Compound	Space group	System	Theory	Result	expt.
FeVO4-II	-	-	PBE+U	a-axis length 5.680 angstrom; b 8.421 angstrom; unit cell dimension c 6.273 angstrom	a = 5.628, b = 8.272, c = 6.112 Å (on the paper's own axes)
NbWS2Se2	P-6m2	-1.5% uniaxial strain along [0001]	PBE+D3(BJ)	a-axis length 3.277 angstrom; unit cell dimension c 12.22 angstrom; mass density 7.289 g/cm3; average nearest-neighbor distance 2.499 angstrom; shortest Nb nearest-neighbour distance 2.566 angstrom; distance from Nb to its farthest first-shell neighbor 2.566 angstrom	-
ordered GaSb0.5As0.5	P3m1	-	PBE	a-axis length 4.227 angstrom; unit cell dimension c 6.966 angstrom; mass density 5.179 g/cm3; average nearest-neighbor distance 2.553 angstrom	-
NiI2	C2/m	-	rVV10	a-axis length 6.890 angstrom; b 3.990 angstrom; unit cell dimension c 6.469 angstrom; mass density 5.837 g/cm3; average nearest-neighbor distance 2.761 angstrom; interaxial angle β in the conventional cell 90.16 °	a = 6.765, b = 3.919 Å (quoted from Kuindersma, on the paper's own axes); NiI2 (hexagonal, R-3m): density = 5.83 g/cm³
Ba2SnTiO6	P4/mmm	external pressure of 4 GPa	PBE	a-axis length 4.084 angstrom; unit cell dimension c 8.129 angstrom; mass density 6.581 g/cm3; average nearest-neighbor distance 2.175 angstrom; shortest O nearest-neighbour distance 1.955 angstrom; distance from O to its farthest first-shell neighbor 2.109 angstrom	-
PrAlSn	I41md	ε_biax = -3% in the (001) plane	PBE	a-axis length 4.326 angstrom; unit cell dimension c 16.36 angstrom; mass density 6.217 g/cm3; average nearest-neighbor distance 2.845 angstrom; shortest Al nearest-neighbour distance 2.603 angstrom; distance from Al to its farthest first-shell neighbor 2.642 angstrom	-
MnCr2CGe	I4/mcm	-	PBE	a-axis length 5.337 angstrom; unit cell dimension c 8.018 angstrom	-
VCo2Ge	Fm-3m	external pressure of 8 GPa	PBEsol	a-axis length 5.628 angstrom; mass density 8.998 g/cm3; average nearest-neighbor distance 2.437 angstrom	-
CdGePAs	R3m	-1% uniaxial strain along [0001]	PBEsol	a-axis length 4.086 angstrom; unit cell dimension c 19.96 angstrom; mass density 5.022 g/cm3; average nearest-neighbor distance 2.445 angstrom; shortest As nearest-neighbour distance 2.375 angstrom; distance from As to its farthest first-shell neighbor 2.533 angstrom	-
Sc3InGa2N6	Cm	+0.75% biaxial strain in the (001) plane	PBEsol	a-axis length 16.24 angstrom; b 3.173 angstrom; unit cell dimension c 5.396 angstrom; mass density 6.020 g/cm3; average nearest-neighbor distance 2.153 angstrom; shortest Ga nearest-neighbour distance 2.097 angstrom	-
MnP-type FeAs	Pnma	ε_biax = +1.5% in the (100) plane	PBEsol	a-axis length 5.320 angstrom; b 3.268 angstrom; unit cell dimension c 6.050 angstrom; mass density 8.258 g/cm3; average nearest-neighbor distance 2.310 angstrom; shortest As nearest-neighbour distance 2.310 angstrom	FeAs (Pnma): a = 5.44, b = 3.371, c = 6.026 Å (diffraction, on the paper's own axes); unstrained FeAs (Pnma): density = 7.83 g/cm³ (298 K)
AgMn3F7	Imma	-	PBE+U	a-axis length 7.426 angstrom; b 11.00 angstrom; unit cell dimension c 7.684 angstrom	-
Zn4S2SeTe	P1	-	PBE	a-axis length 4.037 angstrom; b 6.979 angstrom; unit cell dimension c 6.983 angstrom; mass density 4.769 g/cm3; average nearest-neighbor distance 2.415 angstrom	-
beta-quartz SiO2	-	uniaxial strain ε = -1% along [0001]	r2SCAN	a-axis length 5.083 angstrom; unit cell dimension c 5.489 angstrom; mass density 2.437 g/cm3; average nearest-neighbor distance 1.608 angstrom; shortest O nearest-neighbour distance 1.608 angstrom; distance from O to its farthest first-shell neighbor 1.608 angstrom	unstrained SiO2 (high-temperature quartz, P6222): density = 2.52 g/cm³ (high-temperature form); unstrained SiO2 (β-quartz, P6222): a = 4.999, c = 5.459 Å
Cs2LaLuS4	C2/m	-	PBE	a-axis length 16.29 angstrom; b 4.183 angstrom; unit cell dimension c 7.262 angstrom; mass density 4.807 g/cm3; average nearest-neighbor distance 2.948 angstrom; interaxial angle β in the conventional cell 98.68 °	-
ordered In0.75Ga0.25Se	P3m1	ε_biax = -0.5% in the (11-20) plane	PBE+D3(BJ)	a-axis length 3.950 angstrom; unit cell dimension c 16.52 angstrom; mass density 5.413 g/cm3; average nearest-neighbor distance 2.612 angstrom; shortest Se nearest-neighbour distance 2.532 angstrom; distance from Se to its farthest first-shell neighbor 2.644 angstrom	-
GaAlO3	R3c	uniaxial strain ε = +1.6% along [0001]	PBEsol	a-axis length 4.875 angstrom; unit cell dimension c 13.41 angstrom; mass density 5.223 g/cm3; average nearest-neighbor distance 1.889 angstrom; shortest Al nearest-neighbour distance 1.882 angstrom; distance from Al to its farthest first-shell neighbor 1.977 angstrom	-
RbBe2BO3F2	R32	external pressure of 5 GPa	r2SCAN	a-axis length 4.435 angstrom; unit cell dimension c 17.28 angstrom; mass density 3.389 g/cm3; average nearest-neighbor distance 1.575 angstrom; ⟨dNN⟩ (Rb site, 6-fold coordination) 2.690 angstrom	RbBe2BO3F2 (R32) at ambient pressure: a = 4.434, c = 19.758 Å (single crystal, X-ray diffraction)
Hf2ZrTi2N5	Cm	ε_biax = -2.4% in the (010) plane	PBE	a-axis length 9.706 angstrom; b 4.505 angstrom; unit cell dimension c 6.870 angstrom; mass density 9.585 g/cm3; average nearest-neighbor distance 2.135 angstrom; shortest N nearest-neighbour distance 2.107 angstrom	-
ZrMoN2	P-3m1	at 7.5 GPa	PBEsol	a-axis length 2.910 angstrom; unit cell dimension c 5.782 angstrom; mass density 8.428 g/cm3; average nearest-neighbor distance 2.191 angstrom	-
Au2Bi	Fd-3m	-	PBE	a-axis length 8.082 angstrom; mass density 15.17 g/cm3; average nearest-neighbor distance 3.022 angstrom	a = 7.958 Å (maldonite), density = 15.5 g/cm³ (maldonite, natural mineral)
Ba2Hg3Ni7O14	C2/m	-	PBE+U	a-axis length 11.04 angstrom; b 6.076 angstrom; unit cell dimension c 10.21 angstrom; interaxial angle β in the conventional cell 91.20 °	-
Tb2Co2NiSi4	Cmce	-	PBE	a-axis length 5.347 angstrom; b 14.31 angstrom; unit cell dimension c 7.041 angstrom	-
In3Ga5Te3Se5	P3m1	ε_biax = +3% in the (0001) plane	PBE+D3(BJ)	a-axis length 4.098 angstrom; unit cell dimension c 32.19 angstrom; mass density 5.216 g/cm3; average nearest-neighbor distance 2.613 angstrom; shortest Se nearest-neighbour distance 2.575 angstrom; distance from Se to its farthest first-shell neighbor 2.678 angstrom	-
Ti3Zn	Pmm2	ε_biax = +0.75% in the (001) plane	PBEsol	a-axis length 2.800 angstrom; b 4.692 angstrom; unit cell dimension c 4.858 angstrom; mass density 5.437 g/cm3; average nearest-neighbor distance 2.770 angstrom; shortest Zn nearest-neighbour distance 2.748 angstrom	-
ordered Sn0.5Si0.5O2	Cmmm	-	PBEsol	a-axis length 6.278 angstrom; b 6.436 angstrom; unit cell dimension c 2.956 angstrom; mass density 5.861 g/cm3; average nearest-neighbor distance 1.844 angstrom	-
ordered WSe0.5Te1.5	P3m1	ε_biax = -1.6% in the (0001) plane	PBE+D3(BJ)	a-axis length 3.387 angstrom; unit cell dimension c 13.59 angstrom; mass density 10.20 g/cm3; average nearest-neighbor distance 2.656 angstrom; shortest W nearest-neighbour distance 2.548 angstrom; distance from W to its farthest first-shell neighbor 2.717 angstrom	-
ordered Zr0.8Ti0.2O2	Immm	-	r2SCAN	a-axis length 3.573 angstrom; b 5.035 angstrom; unit cell dimension c 17.74 angstrom; mass density 5.961 g/cm3; average nearest-neighbor distance 2.151 angstrom	-
Ag2As2S3Te3	Cm	ε_biax = +0.5% in the (001) plane	PBE	a-axis length 10.97 angstrom; b 8.309 angstrom; unit cell dimension c 8.469 angstrom; mass density 4.542 g/cm3; average nearest-neighbor distance 2.478 angstrom; shortest Ag nearest-neighbour distance 2.580 angstrom	-
Hf2WTaO8	Cmmm	ε_biax = -1% in the (001) plane	LDA	a-axis length 6.653 angstrom; b 6.795 angstrom; unit cell dimension c 6.169 angstrom; mass density 10.12 g/cm3; average nearest-neighbor distance 2.010 angstrom; shortest Ta nearest-neighbour distance 1.986 angstrom	-
Mn2FeCoNi12	I4/mmm	-	PBEsol	a-axis length 4.937 angstrom; unit cell dimension c 14.03 angstrom; mass density 9.025 g/cm3; average nearest-neighbor distance 2.452 angstrom	-
polar orthorhombic HfO2	Pca21	-	r2SCAN	a-axis length 5.222 angstrom; b 5.008 angstrom; unit cell dimension c 5.037 angstrom; mass density 10.61 g/cm3; average nearest-neighbor distance 2.053 angstrom	HfO2 (tetragonal, P42/nmc): density = 10 g/cm³ (high-temperature form)